Computed values

## WC-type niobium mononitride (P-6m2), (0001)-plane biaxial strain: +2%
optB88-vdW results
volume: 11.4 Å³ per atom
expt.: unstrained NbN (P-6m2): volume = 10.44 Å³/atom (diffraction)

## monoclinic Ag<sub>5</sub>In<sub>3</sub>O<sub>4</sub> (C2/m), constrained to the In<sub>3</sub>Na<sub>5</sub>O<sub>4</sub> lattice
PBE results
mean distance to the nearest neighbour: 2.275 Å
mean distance from the Ag site to its first shell of neighbours: 2.296 Å

## rhombohedral scandium aluminate (R-3), ordered, space group R3, 36% unlike pairs
rigid-ion Morse (force field) results
shear modulus (Hill average): 79.45 GPa
Young's modulus (Hill average): 213.8 GPa
highest zone-centre vibration of the computed cell: 870.8 cm⁻¹
energy relative to the R3c order: 39.90 meV/atom
Poisson's ratio (Hill average): 0.345
longitudinal speed of sound in a polycrystal: 9.264 km/s
expt.: ScAlO3 (Pnma): longitudinal speed of sound = 9.25 km/s (polycrystal, bulk density 4.15 g/cm3); ScAlO3 (perovskite, Pnma): shear modulus = 140 GPa (isotropic aggregate)

## trigonal ordered Ge<sub>0.25</sub>Si<sub>0.75</sub> (P3m1)
PW91 results
volume: 21.2 Å³ per atom

## tetragonal ZnCoFe<sub>2</sub> (P4/mmm), constrained to the Fe<sub>2</sub>CoAl lattice
revPBE results
net moment: 1.65 μB per atom

## cubic Mg<sub>2</sub>Pd (Fm-3m)
PBE results
density: 4.075 g/cm³
mean distance to the nearest neighbour: 2.737 Å
lattice constant a: 6.322 Å
mean distance from the Mg site to its 4 nearest neighbours: 2.737 Å

## monoclinic SnCu<sub>2</sub>Ag (Pm), under uniaxial strain of +1.2% in the [001] direction
r2SCAN results
longest distance from Cu to its first shell of neighbours: 3.296 Å
mean transverse strain: -0.419 %

## Ga3Al3P5As (Pmm2)
HSE06@PBE results
computed band gap: 2.13 eV

## rhombohedral ordered Cd<sub>0.5</sub>Hg<sub>0.5</sub>Se<sub>0.25</sub>Te<sub>0.75</sub> (R3m), (0001)-plane biaxial strain: -0.75%
PBE results
volume: 34.6 Å³ per atom

## monoclinic ordered Ge<sub>0.75</sub>Si<sub>1.25</sub>C (Pm), (100)-plane biaxial strain: -2.4%
PBE results
volume: 13.5 Å³ per atom

## Ge3Si3N8 (Pm), -1.6% biaxial strain in the (001) plane
r2SCAN results
mean in-plane stress, positive in tension: -7.137 GPa

## HfWVC3 (P-3m1), P-3m1 order with 0% unlike pairs
PBE results
density: 11.71 g/cm³
mean distance to the nearest neighbour: 2.176 Å
lattice constant a: 3.108 Å
lattice constant c: 15.23 Å